We ran r²SCAN on ordered IrGa0.5Al0.5 in P4/mmm, tetragonal and found that its computed band gap is 0.00 eV. We ran r²SCAN on In2Sc5Sb in I4/mcm, tetragonal and found that its shear modulus is 36.5 GPa, its Young's modulus is 93.2 GPa, its Poisson ratio is 0.28, its density is 5.11 g/cm³, its hydrostatic bulk modulus is 67.9 GPa and its universal anisotropy index is 2.9. When AlCu3Pd12 in P4/mmm, tetragonal is calculated with r²SCAN, the mean Bader charge (Pd) is -0.23 e, the mean Bader charge (Cu) is 0.31 e and the mean Bader charge (Al) is 1.84 e. When CH2N6O2 in P-1, triclinic is calculated with HSE, the computed least direct gap is 4.70 eV and the computed band gap with spin-orbit coupling is 4.65 eV. We ran r²SCAN+rVV10 shifted to the HSE06 gap on Sn2Cd2AsP3 in C2, monoclinic and found that its computed onset above band gap is 0.13 eV, its onset of direct absorption at 10 per μm is 2.17 eV, its direct absorption at 589 nm is 8.8 per μm and its efficiency of an ideal solar cell 0.5 μm thick by direct absorption is 27.6 %. We ran r²SCAN on Ag2F5 in C2/c, monoclinic and found that its resistivity times mean free path along worst axis is 103 ×10⁻¹⁶ Ω m². We ran r²SCAN on face-centered cubic barium metal and found that its volume is 67.1 Å³/atom. Measurements on Ba (Im-3m) find a volume of 63.44 Å³/atom (300 K, diffraction). When Au2YLaSi2 in P-3m1, trigonal is calculated with r²SCAN, the permittivity at 633 nm (ε1) is -3.2 and the permittivity at 633 nm (ε2) is 15. We ran r²SCAN on Na6P4O10·4H2O in P-1, triclinic and found that its energy above hull is 72 meV/atom, its cohesive energy is 4.22 eV/atom and its density is 2.29 g/cm³. We ran r²SCAN+rVV10 on Bi2AgSbS6 in R3, rhombohedral and found that its bulk over shear modulus is 3.56, its longitudinal sound speed is 3.31 km/s, its transverse sound speed is 1.50 km/s, its mean sound speed is 1.69 km/s, its Debye temperature is 174 K and its minimum lattice thermal conductivity is 0.42 W/(m K). When ScCd3Cs2F12 in R-3m, rhombohedral is calculated with HSE, the computed gap of one spin is 6.67 eV. When FeOF in P21 is calculated with r²SCAN+U shifted to the HSE06 gap, the refractive index at 589 nm (along a) is 2.04, the refractive index at 589 nm (along b) is 2.11 and the refractive index at 589 nm (along c) is 2.13.